DFT results

Calculations on Ge4S3Te (C2/m) with PET-OMat-S (machine-learned potential) yield a cell volume per atom of 22 A^3/atom.
Calculations on BGa3Al3Sb7 (R3m) with SevenNet-l3i5 (machine-learned potential) yield a cell volume per atom of 28 A^3/atom.
With SG4, we obtain for Pb3CdSe4 (I4/mmm) (at a pressure of 6 GPa) a cell volume per atom of 25 A^3/atom.
With PBEsol, we obtain for Ru3CoAgAl4 (Fmm2) (+2.4% (001) biaxial strain) a cell volume per atom of 14 A^3/atom.
Calculations on Zn6S5Te (R3) with PBEsol yield a cell volume per atom of 21 A^3/atom.
Calculations on LiBa4Bi3O12 (Im-3m) with PBEsol yield a cell volume per atom of 15 A^3/atom.
Calculations on AgCu8 (R-3) with PET-OMat-S (machine-learned potential) yield a cell volume per atom of 13 A^3/atom.
Calculations on YSc3BN5 (Imm2) with r2SCAN yield a cell volume per atom of 12 A^3/atom.
Calculations on Ag2CdGeS3Se (Cm) with HSE06 yield a cell volume per atom of 24 A^3/atom.
With r²SCAN+rVV10, we obtain for C3H6MoN2O6 (P21/m) a cell volume per atom of 10 A^3/atom. In the lab, it shows a volume of 10.82 Å³/atom (173 K, diffraction).
Calculations on Ag3AuHg2O8 (P-1) with SevenNet-0 (machine-learned potential) yield a cell volume per atom of 14 A^3/atom.
With r²SCAN+D3(BJ)-ATM, we obtain for CF4 phase II a cell volume per atom of 13 A^3/atom. In the lab, it shows a volume of 13.32 Å³/atom (diffraction).
With BEEF-vdW, we obtain for AgAlZrTe4 (I-4) a cell volume per atom of 36 A^3/atom.
Calculations on CrIr7 (Fm-3m) (+3% (111) biaxial strain) with PET-OMat-S (machine-learned potential) yield a cell volume per atom of 15 A^3/atom.
Calculations on Pd2BiTe (P-6m2) (+1.2% uniaxial strain along [1-100]) with r2SCAN yield a cell volume per atom of 22 A^3/atom.
Calculations on Br (I4/m) with PBEsol+D3(BJ) yield a cell volume per atom of 32 A^3/atom. Experiment gives Br (Cmce) a volume of 32.25 Å³/atom (80 K, diffraction).
With r2SCAN, we obtain for Hf4ZrSnN8 (Amm2) a cell volume per atom of 12 A^3/atom.
With r2SCAN, we obtain for SnZrO3 (Amm2) a cell volume per atom of 15 A^3/atom.
With PBEsol, we obtain for MnBGe (P2_1/m) a cell volume per atom of 11 A^3/atom.
Calculations on MnAuLi (I4mm) with PBEsol yield a cell volume per atom of 15 A^3/atom.
Calculations on Hf4MoGe3 (I4/mcm) with HSE06 yield a cell volume per atom of 18 A^3/atom.
With PBEsol, we obtain for PtNi7Ge4 (P-3m1) a cell volume per atom of 12 A^3/atom.
Calculations on Ag2WBr6 (R-3) (+0.75% (0001) biaxial strain) with rev-vdW-DF2 yield a cell volume per atom of 27 A^3/atom.
With LDA, we obtain for KU2Te6 (Immm) a cell volume per atom of 31 A^3/atom.